First-principles data

lithium nitride [Pm-3m, no. 221], +1% [001] uniaxial strain by r²SCAN -> mean atomic volume 14.6 Å³/atom; vs experimental value: unstrained Li3N (P6/mmm): volume = 11.36 Å³/atom (diffraction)